tetragonal LaScO3 (I4/mcm) was studied in vdW-DF, where its average volume per atom equals 13.9 A^3/atom. When LaScO3 (Pnma) is measured, the volume is 13.31 Å³/atom (diffraction).